At the MACE-MPA-0 (machine-learned potential) level, Si4S7O in No. 1 shows a volume of 22.2 Å³/atom.

According to AM05, KSnH in No. 40 has a calculated smallest direct gap of 0.454 eV.

According to PBEsol, HfTa in Fd-3m (on the lattice of HfW) has a lowest optical phonon at the zone centre (negative if imaginary) of 77.08 cm⁻¹.

According to SevenNet-l3i5 (machine-learned potential), Sr2CN2F2 in No. 164 (-0.5% uniaxial strain along [1-100]) has a volume of 17.3 Å³/atom.

According to r2SCAN+rVV10, Sr2NiSi3 in No. 25 has a density of states within about 0.2 eV of the Fermi level of 0.365 states/eV per atom.

According to LDA, black P in No. 64 (-2.25% uniaxial strain along [100], other dimensions held) (remark: without LO-TO splitting) has a top optical phonon of 482 cm-1. Experiment gives unstrained P (orthorhombic A17 black phosphorus, Cmce) a highest zone-centre phonon of 467 cm⁻¹ (Raman).

At the LDA level, Ir3NiSi2 in No. 115 shows a density of states within about 0.2 eV of the Fermi level of 0.575 states/eV per atom.

At the Stillinger-Weber (force field) level, Cd2ZnSe3 in Imm2 shows a volume of 25.9 Å³/atom.

According to PBEsol, TiPdCuIn in No. 216 has a lowest optical phonon at the zone centre (negative if imaginary) of 115.4 cm⁻¹, an electron-phonon coupling constant λ of 0.436 and an electrons' mean free path at 300 K of 3.417 nm.

According to MACE-MPA-0 (machine-learned potential), CdAlGaSe2Te2 in No. 5 (remark: without LO-TO splitting) has a top optical phonon of 311 cm-1.

According to LDA, VMnGa in No. 107 (-0.75% uniaxial strain along [001]) has a volume of 11.9 Å³/atom.

At the HSE06 level, TiPt4Al in No. 65 (+3% biaxial strain in the (001) plane) shows a volume of 15.2 Å³/atom.

According to mBEEF, BeCdSe2 in No. 8 (-2.25% biaxial strain in the (010) plane) has a calculated smallest direct gap of 2.483 eV.

At the HISS level, Mg3VO4 in P2/c shows a calculated band gap of 4.74 eV.

At the WC level, RbK2I3 in No. 164 shows a calculated smallest direct gap of 3.767 eV.

According to PET-OMAD-S (machine-learned potential), AgCu in Pmma has a volume of 14.0 Å³/atom.